PET-OMAD-S (machine-learned potential) run on GaInS3 in P61, hexagonal, under biaxial strain of -1% in the (0001) plane finished: volume = 23 Å^3/atom
DFT-LDA run on C4H5BrN2O in P-1, triclinic, at a pressure of 3 GPa finished: volume = 9 Å^3/atom [experiment: C4H5BrN2O (P-1) at ambient pressure: volume 11.53 Å³/atom (293 K, diffraction)]
PET-OMAD-S+D3(BJ) (machine-learned potential) run on C18H10Cl2O2S2 in P-1, +0.75% uniaxial strain along [100] finished: volume = 11 Å^3/atom [experiment: unstrained C18H10Cl2O2S2 (P-1): volume 11.20 Å³/atom (130 K, diffraction)]
rev-vdW-DF2 run on MnKAs in P4/nmm, tetragonal (remark: not the ground state) finished: volume = 26 Å^3/atom
r2SCAN+D3(BJ) run on C11H7N in P21, monoclinic, at a pressure of 1.5 GPa finished: volume = 9 Å^3/atom [experiment: C11H7N (P21) at ambient pressure: volume 10.20 Å³/atom (100 K, diffraction)]
DFT (PBEsol) run on MoTiSi6C8 in R3m, rhombohedral finished: volume = 11 Å^3/atom
MS0 run on anatase (titanium dioxide), under uniaxial strain of -1.5% in the [100] direction finished: volume = 12 Å^3/atom [experiment: unstrained TiO2 (I41/amd): volume 11.35 Å³/atom (298 K, diffraction)]
r2SCAN+D3(BJ) run on C8H26B2N4 in P-1, triclinic finished: volume = 7 Å^3/atom
DFT (PBEsol) run on CuAu3 in I4/mmm, tetragonal finished: volume = 16 Å^3/atom [experiment: CuAu3 (Pm-3m): volume 15.58 Å³/atom (diffraction)]
r2SCAN+D3(BJ) run on GaNaSSe in P3m1, trigonal finished: volume = 24 Å^3/atom
DFT (PBEsol) run on MnTl2F4 in I4/mmm, tetragonal finished: volume = 17 Å^3/atom
DFT (PBEsol) run on Cu4CaSbAs in Cmmm, orthorhombic, at a pressure of 6 GPa finished: volume = 16 Å^3/atom
DFT-LDA run on MnRh2Ga in Fm-3m, spins parallel finished: volume = 13 Å^3/atom
r2SCAN meta-GGA run on Al2Sr4Ge2AsP in Pm, monoclinic finished: volume = 29 Å^3/atom
r2SCAN meta-GGA run on AlIn3NAs3 in P3m1, trigonal, under biaxial strain of +2.4% in the (0001) plane finished: volume = 24 Å^3/atom
DFT (PBEsol) run on CrAlZr6O2 in Amm2, orthorhombic, at a pressure of 4 GPa finished: volume = 16 Å^3/atom
GFN1-xTB (tight binding) run on In4N3P in Cm, monoclinic finished: volume = 20 Å^3/atom
DFT-LDA run on AlAu5 in P4/mmm, tetragonal finished: volume = 16 Å^3/atom
r2SCAN+rVV10 run on C7H7NO3Se in P-1, triclinic finished: volume = 10 Å^3/atom
DFT (PBEsol) run on Hf3Zr2CrN6 in P2/m finished: volume = 11 Å^3/atom
rev-vdW-DF2 run on tetradymite (Bi2Te2S) in R-3m finished: volume = 32 Å^3/atom [experiment: volume 32.29 Å³/atom (diffraction)]
DFT (PBEsol) run on Co3PdSiGe3 in Cm, monoclinic, under biaxial strain of -1.6% in the (100) plane finished: volume = 13 Å^3/atom
DFT (PBEsol) run on WTa3B3 in R3m, rhombohedral finished: volume = 13 Å^3/atom
PET-MAD-S 1.6 (machine-learned potential) run on Ti5Te4 in I4/m, -2% uniaxial strain along [110] finished: volume = 22 Å^3/atom [experiment: unstrained Ti5Te4 (I4/m): volume 21.65 Å³/atom (diffraction)]
HSE06 hybrid DFT run on CdLi2SiSe2Te2 in Fmm2, orthorhombic finished: volume = 27 Å^3/atom
HSE06 hybrid DFT run on Ru6BSi2 in P-62m, hexagonal finished: volume = 12 Å^3/atom
vdW-DF3-opt2 run on distorted-rutile niobium dioxide in I41/a, tetragonal finished: volume = 12 Å^3/atom [experiment: volume 11.69 Å³/atom (diffraction)]
SevenNet-0 (machine-learned potential) run on CoCaF5 in Immm, orthorhombic finished: volume = 15 Å^3/atom
r2SCAN meta-GGA run on SnFe2Zr in Fm-3m, cubic (remark: doubtful: a missing or small moment may come from starting with too little spin, or none) finished: volume = 15 Å^3/atom
DFT (PBEsol) run on Au3Ag2Pd4 in Immm, orthorhombic finished: volume = 16 Å^3/atom
rev-vdW-DF2 run on CsAu (cesium auride) in Pm-3m, cubic, at a pressure of 2 GPa finished: volume = 35 Å^3/atom [experiment: CsAu (Pm-3m) at ambient pressure: volume 38.60 Å³/atom (293 K, diffraction)]
DFT (PBEsol) run on Cd3SnSeTe3 in R3m finished: volume = 27 Å^3/atom